Computed values

Experimentally, Sr2TiO4 (I4/mmm) has a volume of 13.58 Å³/atom (diffraction). At the HSE06 hybrid DFT level, Ruddlesden-Popper distrontium titanate (I4/mmm, No. 139) shows a cell volume per atom of 13.5 Å³ per atom.